- AlCl3, isolated sheet, -1% biaxial strain in its plane: HSE06@PBE computed minimum direct band gap 7.120 eV
- ZrS2 [P21/c]: GFN1-xTB (tight binding) computed minimum direct band gap 0.758 eV
- NaVO2S [P4/mmm], on the lattice of NaTaO2S: PBEsol average nearest-neighbour interatomic distance 2.224 Å, average of the 4 shortest interatomic distances from the V site 1.958 Å
- BaCaHf2O6 [Pmm2]: PBE effective mass of electrons 0.65 m_0
- ordered Sn0.875Ge0.125O [Cm]: LDA heat of formation -1.23 eV per atom
- CuPt-ordered In0.5Ga0.5P [R3m], +1.5% uniaxial strain along [0001]: GFN1-xTB (tight binding) strain energy 1.894 meV per atom, σ (uniaxial, tension positive) 1.680 GPa
- ordered Ge0.625Si0.375 [P3m1], -0.5% uniaxial strain along [11-20]: HSE06 (remark: doubtful: the step to a band edge, which was taken from another method's bands, may not hold here) computed electronic band gap 0.84 eV
- YSc2AlN4 [C2]: PET-OMat-S (machine-learned potential) volume per atom 11.7 Å³ per atom
- Y3AlO6 [R3]: GW (G0W0 from PBE) computed electronic band gap 6.20 eV
- orthorhombic tridymite (SiO2) [C222_1], +2% uniaxial strain along [001]: Tersoff (force field) volume per atom 15.9 Å³ per atom; vs measured: unstrained SiO2 (C2221): volume 15.08 Å³/atom (diffraction)
- MoReS4, sheet, -0.5% uniaxial strain along a shortest lattice vector: PBE computed electronic band gap 0.00 eV
- ordered Hf0.25Ti0.75O2 [Cmmm]: LDA computed electronic band gap 1.93 eV